* KLi2As (R3m): GGA-PBEsol elastic stiffness c33 41.63 GPa, elastic stiffness c44 2.71 GPa, isotropic Poisson ratio (VRH) 0.267
* CoPS (Pmn21), uniaxial [100] strain of +2%: revTPSS mean atomic volume 13.4 A^3/atom
* AgAlSiS4 (I-4), +1% biaxial strain in the (001) plane: GGA-PBEsol strain energy 0.474 meV/atom, average of the two in-plane principal stresses (tension taken as positive) 0.354 GPa
* In3Al3P5Bi (P3m1): GGA-PBEsol lowest zone-center optical phonon frequency (negative if imaginary) 12.13 cm^-1
* Ca2Cd2AsS2Cl (Imm2), on the lattice of Ca2Mg2AsS2Cl: GGA-PBEsol calculated minimum direct energy gap 0.869 eV
* Cd3ZnSe4 (I-42m): PET-OMAD-S (machine-learned potential) (remark: without LO-TO splitting) highest optical phonon frequency at Γ 205 cm^-1
* Zn2AgGa intermetallic (P4/mmm): r2SCAN+rVV10 D(E) averaged from about 0.2 eV below to about 0.2 eV above E_F 0.289 states/eV per atom, Drude plasma energy ħω_p averaged over directions 9.839 eV, unscreened plasma energy in the basal plane 10.17 eV, unscreened plasma frequency along c 9.150 eV, direction-averaged ρλ 7.497 10⁻¹⁶ Ω m², ρλ perpendicular to the c-axis 6.921 10⁻¹⁶ Ω m²
* Mg2CdZnSe4 (Amm2): GGA-PBEsol calculated band gap 1.46 eV
* AgCu4In intermetallic (F-43m): SevenNet-0 (machine-learned potential) mean atomic volume 14.4 A^3/atom
* SrSbAs2 (C2/m): HISS alloy formation enthalpy from the C2/m parent compounds SrSb3 and SrAs3 18.02 meV/atom
* SrInN (strontium indium nitride) (P4/nmm): r²SCAN mean atomic volume 20.8 A^3/atom
* CrFe2I6 (C2/m): PBEsol+SOC D(E) averaged from about 0.2 eV below to about 0.2 eV above E_F 0.478 states/eV per atom, max. atomic spin moment m_s 3.469 μB, maximum absolute local orbital moment 0.112 μB
* Ba2ScFeO6 (barium scandium iron oxide) (Fm-3m): r²SCAN (remark: not the ground state; without LO-TO splitting) highest optical phonon frequency at Γ 704 cm^-1
* Cd9InSb2 (P-3m1): MACE-MPA-0 (machine-learned potential) bulk modulus B_0 32 GPa
* LiGaS2 (lithium gallium sulfide) (I-42d): rev-vdW-DF2 mean atomic volume 20.2 A^3/atom; vs observed: LiGaS2 (Pna21): volume 20.01 Å³/atom (diffraction)
* Ca2Nb2O7 (calcium niobium oxide) (C2/m): optB86b-vdW (remark: doubtful: it includes the strain energy of another functional's geometry) formation enthalpy -3.15 eV per atom; vs observed: Ca2Nb2O7 (P21): formation enthalpy -3346 kJ/mol (298.15 K)
* InBiO2 (P63/mmc), -3.6% biaxial strain in the (11-20) plane: r2SCAN+SOC mean atomic volume 16.2 A^3/atom
* Co7In intermetallic (Fm-3m): GGA-PBEsol formation enthalpy 0.20 eV per atom
* Ba2InSbO6 (Fm-3m): r²SCAN formation enthalpy -2.41 eV per atom
* ordered Ga0.5Al0.5As (P3m1), +1% biaxial strain parallel to (0001): DD-RSH-CAM calculated band gap 1.46 eV
* ordered Ba0.5Sr0.5O2 (Pmmm), SL with (m, n) = (1, 1): r²SCAN (remark: doubtful) directionally averaged hole effective mass (harmonic mean) 1.045 m₀
* Co4Al3Ge (cobalt aluminum germanide) (Pmmm): HSE calculated band gap 0.00 eV
* Ti3Ta3C2N4 (P3m1): MACE-MPA-0 (machine-learned potential) lowest zone-center optical phonon frequency (negative if imaginary) 31.32 cm^-1
* V2Os3 (I4/mmm): PBEsol+SOC D(E) averaged from about 0.2 eV below to about 0.2 eV above E_F 0.876 states/eV per atom